formula & symmetry & system & method & result & measured \\
\hline
Ca2Hf3O8 & C2/m & interstitial Na & r2SCAN, against HSE06's band edges & defect's donor level, below the conduction-band bottom 0.60 eV; defect's deepest level, from the nearer band edge 0.60 eV & - \\
xenotime erbium orthophosphate & - & - & r2SCAN & formation energy -3.34 eV per atom & formation enthalpy -1985 kJ/mol, or -3.429 eV/atom (powder, 298 K, oxide-melt drop solution calorimetry) \\